Simulation summary

Al4GaN4As (space group I-4m2) (+1.5% uniaxial strain along [001]) was studied in DFT (PBEsol), where its V/N equals 12.6 Å^3/atom.

the yttrium aluminum nitride Y₃AlN (space group Pm3̄m, No. 221) was studied in N12, where its V/N equals 21.1 Å^3/atom.

SrCaP4 (space group C2) was studied in PET-OMat-S (machine-learned potential) (remark: doubtful: it relaxed to a cell whose proportions differ from the given one's by over 8%), where its V/N equals 22.2 Å^3/atom.

Within PET-OMat-S (machine-learned potential), Fe₂CoMn₃ intermetallic (space group P2/m, No. 10) (remark: not the ground state) is found to have a V/N of 10.9 Å^3/atom.

Within DFT-LDA, Sb4Te2S (space group R-3m) is found to have a V/N of 28.9 Å^3/atom.

RhBi₂ intermetallic (space group C2/m, No. 12) was studied in DFT (PBEsol), where its V/N equals 24.4 Å^3/atom. In experiments on RhBi2 (P21/c), the volume is 24.14 Å³/atom (diffraction).

C₁₆H₁₁BrO (space group P1, No. 1) was studied in PET-OMAD-S+D3(BJ) (machine-learned potential), where its V/N equals 9.9 Å^3/atom.

Ti2O (space group P42/mnm) was studied in HSE06 hybrid DFT, where its V/N equals 12.0 Å^3/atom.